Relaxed structures from a DFT study of Ba on Al's site in Y3Al5O12 (Ia-3d)

They can include metastable forms and reference structures, such as a clean host or a free molecule. Learned potentials proposed many of the starting structures, and made any amorphous part.

A periodic cell (Al19BaO48Y12, charge +2, net moment 1 μB), relaxed in DD-RSH-CAM with forces of up to 0.14 eV/Å left:
80
Lattice="6.0052 6.0052 -6.0052 6.0052 6.0052 6.0052 6.0052 -6.0052 -6.0052" pbc="T T T"
O 11.594 0.578 -10.196
Al 10.437 -0.005 -9.002
Al 9.004 2.964 -8.981
Al 14.93 3.217 -8.779
O 13.221 2.402 -8.624
O 9.348 1.199 -8.391
Al 11.985 2.976 -7.5
O 8.428 3.348 -7.173
O 7.858 -0.399 -6.554
O 12.666 4.181 -6.46
O 6.587 -4.235 -6.363
O 11.409 1.78 -6.348
Al 9.11 -1.482 -6.088
Al 6.05 0.007 -5.983
Al 11.996 -0.007 -5.97
Y 9.022 1.485 -5.975
Al 9.002 4.472 -5.956
Al 12.135 5.941 -6.031
Al 5.997 5.976 -5.988
Y 15.038 4.513 -5.934
O 6.665 1.793 -5.524
O 13.888 6.353 -5.475
O 10.254 -0.393 -5.38
O 7.834 5.647 -5.293
O 8.24 -2.46 -4.812
O 14.431 2.634 -4.812
O 9.59 3.38 -4.727
Y 5.908 -3.036 -4.5
Al 6.007 2.998 -4.454
Y 12.063 3.012 -4.507
O 11.954 5.233 -4.319
O 6.382 -0.616 -4.198
O 12.384 0.548 -4.212
O 8.667 1.173 -3.595
O 15.374 4.761 -3.589
Ba 10.289 6.501 -3.395
O 13.239 8.443 -3.36
O 4.796 2.393 -3.343
O 7.197 3.592 -3.288
Y 4.53 -0.048 -3.047
Al 7.496 0.021 -2.998
Y 10.561 0.024 -2.953
Al 8.996 2.868 -3.01
Y 13.513 5.947 -2.929
Y 7.261 5.953 -2.925
O 4.779 -2.44 -2.635
O 10.801 2.404 -2.635
O 13.27 3.517 -2.585
O 2.654 1.169 -2.547
O 8.649 -1.126 -2.335
O 9.123 4.633 -2.277
O 6.353 0.594 -1.793
O 5.556 5.404 -1.778
O 11.871 6.713 -1.663
Al 12 3.001 -1.496
Y 6.013 2.908 -1.448
Y 12.125 8.978 -1.437
O 8.419 2.602 -1.204
O 3.631 3.303 -1.195
O 9.567 8.557 -1.242
O 4.186 -0.381 -0.564
O 10.277 0.348 -0.6
O 7.774 6.342 -0.612
Y 2.833 1.385 -0.395
O 11.405 4.207 -0.366
Al 9.063 1.483 -0.016
Al 8.983 7.468 0.017
Y 8.976 4.466 0.11
O 6.587 4.198 0.363
O 11.44 10.205 0.392
O 5.461 1.717 0.479
O 10.203 6.345 0.6
O 9.624 2.604 1.219
Al 6.022 3.029 1.536
O 2.861 2.332 1.603
O 8.661 4.744 2.406
O 4.788 3.559 2.72
Al 9.03 8.995 2.947
Al 7.515 5.942 2.955
O 6.453 5.423 4.25
